The (112̄0) surface plane of wurtzite InP (space group P6₃mc) (6.2 Å film) was studied in HSE06@PBE, where its calculated band-gap energy equals 1.90 eV. As measured, InP (P63mc) has a band gap of 1.42 eV (nanostructure, 300 K, photoluminescence).

The (112̄0) surface plane of ferroelectric LiTaO₃ (10.3 Å film) was studied in PBE0@PBE, where its calculated band-gap energy equals 6.01 eV. Experimentally, bulk LiTaO3 (R3c) has a band gap of 4.7 eV.

Within PBE+D3(BJ), a 2D sheet of TiPI (space group P3m1) (3 layers) is found to have a calculated band-gap energy of 0.00 eV.

A 2D sheet of SnGeBi₃SbSe₈ was studied in DFT-PBEsol, where its calculated band-gap energy equals 0.00 eV.

Within DFT-PBEsol, In₅GaSb₆ (indium gallium antimonide) (space group Cm) is found to have a calculated band-gap energy of 0.00 eV.

The (001) surface of BiGaO3 (space group C2/m) (13.8 Å film) was studied in HSE06@PBE, where its calculated band-gap energy equals 3.20 eV.

Within PW91, SrSi₆ (strontium silicide) (space group Cmcm) is found to have a calculated band-gap energy of 0.00 eV.

Fe₂AlO₄ spinel was studied in DFT-PBEsol, where its calculated band-gap energy equals 0.00 eV.